Simulation summary

orthorhombic ordered HgBr0.25Cl1.25I0.5 in Fmm2 by evGW0@r2SCAN -> theoretical band gap 2.65 eV
hexagonal Ag2BaPt3 in P6/mmm by OFR2 -> volume 19.7 Å³/atom
orthorhombic InN8Sc6Y in Cmmm by DFT-r2SCAN -> lowest optical phonon at the zone centre (negative if imaginary) 132.7 cm⁻¹, mean lattice thermal conductivity at 300 K 10.92 W/(m K), mean lattice thermal conductivity at 300 K with a single isotope of each element 10.92 W/(m K)
hexagonal InPd2Sr in P6_3/mmc, -1% [11-20] uniaxial strain by PET-OMat-S (machine-learned potential) (remark: without LO-TO splitting) -> top optical phonon 176 cm-1
Ta5V in Cmmm, +2.25% biaxial strain in the (010) plane, other dimensions held by r2SCAN+SOC -> density of states within about 0.2 eV of the Fermi level 1.453 states/eV per atom
tetragonal PV in I4_1md, in the WP lattice by DFT-HSE06 -> theoretical band gap 0.00 eV
Cd3SnSe2Te2 in Fmm2 by DFT (LDA) -> volume 25.3 Å³/atom
monoclinic CdCl6Ta2 in C2/m by r2SCAN+D3(BJ) (remark: without LO-TO splitting) -> top optical phonon 338 cm-1
trigonal AgH6Rb2Rh in P-3m1 by DFT-HSE06 (remark: without LO-TO splitting) -> top optical phonon 1854 cm-1
BaCd2S3 in Immm, on the lattice of BaSr2S3 by HSEsol (remark: without LO-TO splitting) -> top optical phonon 224 cm-1
trigonal AsGa3Sb2 in P-3m1 by OFR2 -> density of states within about 0.2 eV of the Fermi level 0.443 states/eV per atom
orthorhombic Mn3Nb2Ru3TaTi3 in Cmm2 by r2SCAN+rVV10 -> density of states within about 0.4 eV of the Fermi level 0.287 states/eV per atom
tetragonal In2TiZn in P4/mmm by DFT-PBEsol (remark: doubtful: differences from other cells or methods may come from unequal k-meshes, smearings or other settings) -> lowest optical phonon at the zone centre (negative if imaginary) 98.75 cm⁻¹
orthorhombic AsBi3Ga3In in Amm2, (001) plane strained biaxially by -0.5% by DFT-PBEsol -> theoretical band gap 0.00 eV
hexagonal OSn in P6_3mc by r2SCAN+rVV10 -> density 6.750 g/cm³, mean distance to the nearest neighbour 2.208 Å, lattice constant a 3.628 Å, lattice constant c 11.63 Å, mean distance from the O site to its 3 nearest neighbours 2.212 Å; vs experiment: OSn (cubic or tetragonal): density = 6.446 g/cm³
Cu2ZnHfS4 in I-42m, -0.8% biaxial strain in the (001) plane by DFT-r2SCAN -> volume 19.6 Å³/atom
tetragonal GeO4Ti in I-4m2, (001) plane strained biaxially by -2% by DFT-PBEsol -> theoretical smallest direct gap 2.720 eV
α-cristobalite O2Si, (001) plane strained biaxially by +1% by DFT-PBEsol (remark: without LO-TO splitting) -> top optical phonon 1188 cm-1; vs experiment: unstrained O2Si (P41212): highest zone-centre phonon = 1196 cm⁻¹ (powder, infrared spectroscopy)
orthorhombic InMg3Ni2Rh2 in Fmmm, (100) plane strained biaxially by +1.5% by DFT-PBEsol -> volume 14.7 Å³/atom
tetragonal BiMgRb in P4/nmm by mBEEF -> energy of formation -0.52 eV/atom
MnP-type NiSi in Pnma, +1.5% biaxial strain in the (001) plane by DFT-HSE06 -> theoretical band gap 0.00 eV; vs experiment: unstrained NiSi (Pnma): band gap = 0 eV (metallic, no gap)
rhombohedral Lu2O6TiZn in R-3 by DFT-r2SCAN (remark: without LO-TO splitting) -> top optical phonon 717 cm-1
monoclinic AgInSTe in Cc by WC (remark: doubtful: it includes the strain energy of another functional's geometry) -> energy of formation -0.30 eV/atom
cubic F6TaTl in Fm-3m by DFT (LDA) -> elastic constant C44 0.61 GPa, Poisson's ratio (Hill average) 0.384
trigonal Cd3S2Se4Zn3 in P3m1 by DFT (LDA) -> volume 23.5 Å³/atom
rhombohedral AtBa2CsO6 in R-3, in the RbBa2O6At lattice by PET-MAD-S 1.6 (machine-learned potential) (remark: without LO-TO splitting) -> top optical phonon 657 cm-1
SrAg2Al3 in P6/mmm by PET-OMAD-S (machine-learned potential) -> volume 19.7 Å³/atom
hexagonal InNi in P6_3/mmc by PBEsol+DMFT -> largest lasting moment of a d shell in the paramagnet 0.051 μB, largest instantaneous moment of a d shell 0.966 μB, mass enhancement of the quasiparticles 1.248
orthorhombic GaO4Ta in Cmmm by DFT-r2SCAN -> energy of formation -2.66 eV/atom
trigonal CNbSnTi in P-3m1, in the TiNbGaC lattice by DFT-HSE06 -> density of states within about 0.2 eV of the Fermi level 0.317 states/eV per atom
CdI3 in C2 by DFT-HSE06 (remark: doubtful: it relaxed to a cell whose proportions differ from the given one's by over 8%) -> energy of formation -0.66 eV/atom
monoclinic CN2Nb3 in Cm by PET-OMAD-S (machine-learned potential) -> shear modulus (Hill average) 173.3 GPa, Young's modulus (Hill average) 432.8 GPa, Poisson's ratio (Hill average) 0.249, longitudinal speed of sound in a polycrystal 7.984 km/s, transverse speed of sound in a polycrystal 4.618 km/s, elastic Debye temperature 689.3 K